{"formula": "WTiS2Se2", "sg": "P-6m2, no. 187", "xc": "GFN1-xTB (tight binding)", "bulk modulus [GPa]": 53}
{"formula": "Sn2Sb2Te5", "sg": "P-3m1", "xc": "rVV10", "remark": "without LO-TO splitting", "highest Γ-point phonon frequency [cm⁻¹]": 148}
{"formula": "CaYZn4", "sg": "F-43m, no. 216", "xc": "r²SCAN", "average volume per atom [Å^3/atom]": 19.1}
{"formula": "CdIn2GeO6", "sg": "R-3, no. 148", "xc": "PBEsol+D3", "average volume per atom [Å^3/atom]": 12.2}
{"formula": "Cd2PbSe2S2", "sg": "Fmm2", "xc": "GGA-PBEsol", "bulk modulus [GPa]": 24}
{"formula": "Mo4Ir3Pt", "sg": "Fmm2, no. 42", "xc": "GGA-PBEsol", "D(E) averaged from about 0.2 eV below to about 0.2 eV above EF [states/eV per atom]": 0.573, "arithmetic mean of the Voigt and Reuss shear moduli [GPa]": 193.3, "isotropic Young's modulus in the Voigt–Reuss–Hill (VRH) scheme [GPa]": 485.8, "ν_VRH": 0.256, "longitudinal sound velocity vl (polycrystalline) [km s⁻¹]": 5.991, "aggregate shear-wave velocity VS [km s⁻¹]": 3.429}
{"formula": "gallium niobate", "sg": "F-43m, no. 216", "xc": "r²SCAN", "average volume per atom [Å^3/atom]": 25.1, "experiment": "GaNbO4 (C2): volume = 12.59 Å³/atom (diffraction)"}
{"formula": "ordered In0.6Ga0.4As0.8Sb0.2", "sg": "R3m, no. 160", "case": "at a pressure of 1.5 GPa", "xc": "PET-OMAD-S (machine-learned potential)", "lowest ω_opt(Γ) (< 0 if imaginary) [cm⁻¹]": 13.19}
{"formula": "ZrVSi", "sg": "P4/nmm", "xc": "WC", "D(E) averaged from about 0.2 eV below to about 0.2 eV above EF [states/eV per atom]": 0.493}
{"formula": "Cu2HgPbS2Se2", "sg": "Fmm2, no. 42", "xc": "DFT-LDA", "D(E) averaged from about 0.2 eV below to about 0.2 eV above EF [states/eV per atom]": 0.292}
{"formula": "Ti6HfAl", "sg": "P-6m2, no. 187", "case": "+0.5% biaxial strain parallel to (0001)", "xc": "r²SCAN", "out-of-plane strain ε⊥ for the (0001) orientation [%]": -0.325}
{"formula": "magnesium boron nitride", "sg": "P4/mmm, no. 123", "xc": "GGA-PBEsol", "remark": "doubtful: two programs disagree under PBEsol", "lattice thermal conductivity κL along c at 300 K [W/mK]": 11.89}
{"formula": "orthorhombic bismuth metasilicate", "sg": "Cmc21, no. 36", "case": "-1.5% biaxial strain in (100), no Poisson relaxation", "xc": "r²SCAN", "calculated lowest direct bandgap [eV]": 3.458}
{"formula": "B31 nickel monosilicide", "xc": "r²SCAN", "maximum distance from Si to its first-shell neighbors [Å]": 2.641}
{"formula": "TaPd2Ni", "sg": "P4/mmm, no. 123", "case": "-3.6% biaxial strain in (001), no Poisson relaxation", "xc": "PET-OMat-S (machine-learned potential)", "elastic strain energy [meV per atom]": 57.66, "mean biaxial stress (tension positive) [GPa]": -19.27}
{"formula": "Ag4TiSe4", "sg": "I-42m", "xc": "TASK", "me* [m_e]": 2.22}
{"formula": "copper indium diselenide", "sg": "P3m1, no. 156", "xc": "HSE", "calculated band gap [eV]": 0.00, "experiment": "CuInSe2 (phase not stated): band gap = 1.01 eV (300 K, slightly Cu-poor, about 23% Cu)"}
{"formula": "WMo2", "sg": "P4/nmm, no. 129", "case": "in the TaMo2 lattice", "xc": "LAK", "calculated band gap [eV]": 0.00}
{"formula": "Ag2Ga2SSe3", "sg": "C2", "xc": "SevenNet-0 (machine-learned potential)", "average volume per atom [Å^3/atom]": 24.8}
{"formula": "Nb2Pd", "sg": "Fmmm, no. 69", "case": "-0.5% biaxial strain parallel to (100)", "xc": "GGA-PBEsol", "D(E) averaged from about 0.2 eV below to about 0.2 eV above EF [states/eV per atom]": 0.696, "average electron speed at the Fermi level [10⁵ m/s]": 5.081, "elastic strain energy [meV per atom]": 0.410, "mean biaxial stress (tension positive) [GPa]": -0.764}
{"formula": "InPd", "sg": "P63/mmc, no. 194", "xc": "GGA-PBEsol", "lowest ω_opt(Γ) (< 0 if imaginary) [cm⁻¹]": 126.2}
{"formula": "TaWSe3Te", "sg": "P3m1, no. 156", "case": "+3% biaxial strain in (0001), no Poisson relaxation", "xc": "HSE", "D(E) averaged from about 0.2 eV below to about 0.2 eV above EF [states/eV per atom]": 0.376}
{"formula": "MgAl2Se4", "sg": "I-42m, no. 121", "case": "+3% biaxial strain in (001), no Poisson relaxation", "xc": "GGA-PBEsol", "lowest ω_opt(Γ) (< 0 if imaginary) [cm⁻¹]": 88.69, "mean high-frequency relative permittivity": 5.606, "directionally averaged long-wavelength refractive index": 2.368, "birefringence Δn (ne − no)": -0.097}
{"formula": "ordered PtS1.25Te0.75", "sg": "P3m1, no. 156", "xc": "rVV10", "elastic constant C33 [GPa]": 37.78, "elastic constant C44 [GPa]": 12.15, "ν_VRH": 0.304}
{"formula": "SrSnWO6", "sg": "P312, no. 149", "xc": "PET-OMat-S (machine-learned potential)", "remark": "without LO-TO splitting", "highest Γ-point phonon frequency [cm⁻¹]": 744}
{"formula": "CrCu3", "sg": "Pm-3m, no. 221", "xc": "GGA-PBEsol", "remark": "not the ground state", "formation energy per atom [eV atom⁻¹]": 0.29}
{"formula": "WMn2Ga", "sg": "Fm-3m", "xc": "HSE", "calculated band gap [eV]": 0.00}
{"formula": "ferroelectric orthorhombic hafnium oxide", "xc": "MACE-MPA-0 (machine-learned potential)", "lowest ω_opt(Γ) (< 0 if imaginary) [cm⁻¹]": 110.3}
{"formula": "ordered GaAs0.2Sb0.8", "sg": "I-4m2, no. 119", "xc": "PET-MAD-S 1.6 (machine-learned potential)", "arithmetic mean of the Voigt and Reuss shear moduli [GPa]": 31.91, "isotropic Young's modulus in the Voigt–Reuss–Hill (VRH) scheme [GPa]": 79.38, "elastic constant C11 [GPa]": 99.16, "elastic constant C12 [GPa]": 18.18, "elastic constant C13 [GPa]": 37.01, "elastic constant C33 [GPa]": 81.72}
{"formula": "Na2Al2SSe3", "sg": "C2", "xc": "r²SCAN", "remark": "without LO-TO splitting", "highest Γ-point phonon frequency [cm⁻¹]": 429}
{"formula": "CaAuCuGe2", "sg": "I-4m2, no. 119", "xc": "GGA-PBEsol", "remark": "without LO-TO splitting", "highest Γ-point phonon frequency [cm⁻¹]": 247}
{"formula": "Ti3MoIr2", "sg": "Cmmm, no. 65", "xc": "DFT-LDA", "D(E) averaged from about 0.2 eV below to about 0.2 eV above EF [states/eV per atom]": 0.449}